{"compound": "w-BN", "space_group": "P63mc", "system": "+1.5% uniaxial strain along [0001], other dimensions held", "measured": "BN (hexagonal (layered), P63/mmc): smallest direct gap 6.42 eV (film, 300 K, photocurrent excitation spectroscopy)", "method": "GW (G₀W₀@PBE)", "calculated minimum direct band gap [eV]": 10.07}
{"compound": "3R-gallium selenide", "measured": "band gap 2.1 eV (Photoluminescence)", "method": "hybrid DFT (HSE06)", "calculated minimum direct band gap [eV]": 1.544}
{"compound": "CaCdO2", "space_group": "P4/mmm, No. 123", "system": "(001) biaxial strain, ε = +3.6%", "measured": "unstrained Cd0.5Ca0.5O (alloy, Fm-3m): optical gap 2.83 eV", "method": "HSE06@PBE", "calculated minimum direct band gap [eV]": 2.427}
{"compound": "zincblende boron arsenide", "system": "[110], [001] shear strain component = +2.25%", "measured": "unstrained BAs (F-43m): smallest direct gap 4.12 eV (298 K, ellipsometry)", "method": "GW (G₀W₀@PBE)", "calculated minimum direct band gap [eV]": 3.811}
{"compound": "HfTi3O8", "space_group": "Cmmm, No. 65", "system": "+1% (001) biaxial strain, out-of-plane dimension fixed", "method": "DFT (PBE)", "calculated minimum direct band gap [eV]": 2.128}
{"compound": "BaSrHfTiO6", "space_group": "F-43m, No. 216", "system": "-2.25% (001) biaxial strain, out-of-plane dimension fixed", "method": "r2SCANh", "calculated minimum direct band gap [eV]": 3.885}
{"compound": "Zn2SSe", "space_group": "R3m, No. 160", "system": "uniaxially strained by +2.25% along [1-100]", "method": "HSE06@PBE", "calculated minimum direct band gap [eV]": 2.261}
{"compound": "HfZrS4", "system": "freestanding sheet, biaxial strain ε∥ = +2%", "method": "DFT (LDA)", "calculated minimum direct band gap [eV]": 1.239}
{"compound": "AlB3N3P", "space_group": "Pmm2, No. 25", "method": "HSE06@PBE", "calculated minimum direct band gap [eV]": 2.365}
{"compound": "Rb2AgInF6", "space_group": "Fm-3m", "method": "hybrid DFT (HSE06)", "calculated minimum direct band gap [eV]": 3.640}
{"compound": "CaZnCl4", "system": "freestanding sheet, biaxial strain ε∥ = +1.5%", "method": "PBE+D4", "calculated minimum direct band gap [eV]": 4.243}
{"compound": "LaCrO3", "space_group": "Pnma", "system": "spins alternating (001) planes", "measured": "LaCrO3 (orthorhombic, Pnma): optical gap 3.4 eV (optical measurement)", "method": "PBE+U", "calculated minimum direct band gap [eV]": 2.337}
{"compound": "8H-SiC", "space_group": "P63mc", "system": "+1.5% biaxial strain in the (10-10) plane", "measured": "unstrained SiC (cubic, F-43m): smallest direct gap 6.0 eV (300 K)", "method": "GFN1-xTB (tight binding)", "calculated minimum direct band gap [eV]": 2.807}
{"compound": "InGa6AlN8", "space_group": "Cm", "system": "-1.5% uniaxial strain along [100]", "method": "DFT (PBEsol)", "calculated minimum direct band gap [eV]": 1.591}
{"compound": "PbTiO2S", "space_group": "Amm2, No. 38", "system": "at p = 4 GPa", "method": "HSE03", "calculated minimum direct band gap [eV]": 1.677}
{"compound": "Ga4Se3S", "space_group": "P3m1, No. 156", "method": "HSEsol", "calculated minimum direct band gap [eV]": 1.679}
{"compound": "Sc2YAlO6", "space_group": "P-6m2, No. 187", "method": "revPBE", "calculated minimum direct band gap [eV]": 3.679}
{"compound": "CsRbCl2", "space_group": "R-3m", "method": "HSE06@PBE", "calculated minimum direct band gap [eV]": 6.089}
{"compound": "CsSnClI2", "space_group": "P4/mmm, No. 123", "method": "HSE06@PBE", "calculated minimum direct band gap [eV]": 0.827}
{"compound": "Cd7ZnS8", "space_group": "P3m1, No. 156", "method": "HSE06@PBE", "calculated minimum direct band gap [eV]": 2.182}
{"compound": "cubic perovskite SnHfO3", "system": "at p = 3 GPa", "method": "GLLB-SC", "calculated minimum direct band gap [eV]": 3.454}
{"compound": "AlBP2", "space_group": "P3m1, No. 156", "system": "+2% (0001) biaxial strain, out-of-plane dimension fixed", "method": "HSE06@PBE", "calculated minimum direct band gap [eV]": 1.615}
{"compound": "ScYAl2O6", "space_group": "P-3m1, No. 164", "system": "at p = 2.5 GPa", "method": "DFT (PBEsol)", "calculated minimum direct band gap [eV]": 4.078}
{"compound": "Hf2TiSe6", "space_group": "P-3m1, No. 164", "method": "r2SCAN+D3(BJ)", "calculated minimum direct band gap [eV]": 0.403}